DFT results

Formula & Space group & System & Theory & Volume [Å³/atom] & expt. \\
\hline
Sc2Te3 & Fddd & pressure: 1.5 GPa & r2SCAN & 29.3 & Sc2Te3 (Fddd) at ambient pressure: volume = 29.41 Å³/atom (298 K, diffraction) \\
MgZrHg & P4/nmm & - & BEEF-vdW & 22.3 & - \\
Rh2Pd3 & R-3m & +1.6% uniaxial deformation along [1-100] & PET-OMat-S (machine-learned potential) & 14.9 & - \\
NaLi2Rh3S6 & R-3 & - & r2SCAN & 16.5 & - \\
LaCuN3 & R-3m & - & PBEsol & 11.5 & - \\
Co3PtNi2 & I41/amd & (001) plane strained biaxially by -1.2% & EAM (force field) & 11.3 & - \\
ordered In0.25Ga0.75N & R3m & - & r2SCAN & 12.4 & - \\
InGaPAs & Pmm2 & (001) plane strained biaxially by +1.6% & r2SCAN & 24.6 & - \\
TiFeRhGe & F-43m & - & MACE-MPA-0 (machine-learned potential) & 13.3 & - \\
In3AlNAs3 & P3m1 & (0001) plane strained biaxially by +2.4% & vdW-DF & 27.0 & - \\
Ti2NbMo3 & R-3m & - & r2SCAN & 17.2 & - \\
wurtzite MgTe & - & - & rev-vdW-DF2 & 34.0 & volume = 32.42 Å³/atom (diffraction) \\
CaGa2Se2Te2 & Cccm & (001) plane strained biaxially by +2.4% & PBEsol & 28.5 & - \\
C26H10F4S4 & P21/c & pressure: 1 GPa & rev-vdW-DF2 & 10.6 & C26H10F4S4 (P21/c) at ambient pressure: volume = 11.46 Å³/atom (113 K, diffraction) \\
ordered Hg0.4Zn0.6Te & I-4m2 & - & r2SCAN & 31.2 & - \\
KSbF6 & Fm-3m & - & PET-MAD-S 1.6+D3(BJ) (machine-learned potential) & 22.6 & - \\
PdIrNi2Ge2 & P-6m2 & - & MS-B86bl & 13.2 & - \\
NaHSe & P4/nmm & - & rev-vdW-DF2 & 21.5 & - \\
CuAlSnSe4 & I-4 & - & HSE06 & 25.3 & - \\
SrPt2SnGe & P4/nmm & - & r2SCAN & 21.2 & - \\
alpha-PbO & - & -1% uniaxial deformation along [110] & rVV10 & 20.7 & unstrained PbO (P4/nmm): volume = 19.67 Å³/atom (182 K, diffraction) \\
ZrCoNiCu & Pmmm & - & r2SCAN & 13.1 & - \\
Na2TlPSe4 & I-42m & - & PBEsol & 27.4 & - \\
TaCoSi & P4/nmm & - & PET-OMat-S (machine-learned potential) & 15.6 & - \\
AgCuS & Ima2 & - & r²SCAN+D3(BJ) & 18.7 & AgCuS (Pmc21): volume = 17.63 Å³/atom (120 K, diffraction) \\
Mn2Fe3Tl4 & P-3m1 & pressure: 12 GPa & rVV10 & 16.1 & - \\
In3Al2As2Sb3 & R3m & (0001) plane strained biaxially by -2% & PET-OMAD-S (machine-learned potential) & 28.8 & - \\
ZrMnO4 & P21/c & at 3 GPa & PBEsol & 10.7 & - \\
CoFe6Ni7 & P4/mmm & at 1.5 GPa & PBEsol & 10.6 & - \\
Fe10CoPd & C2/m & -1% uniaxial deformation along [010] & EAM (force field) & 11.8 & - \\
Ta4Al & Fmmm & - & PET-OMat-S (machine-learned potential) & 17.8 & - \\
YCoNi3Sn6 & Cm & (001) plane strained biaxially by -3% & MACE-MPA-0 (machine-learned potential) & 19.1 & - \\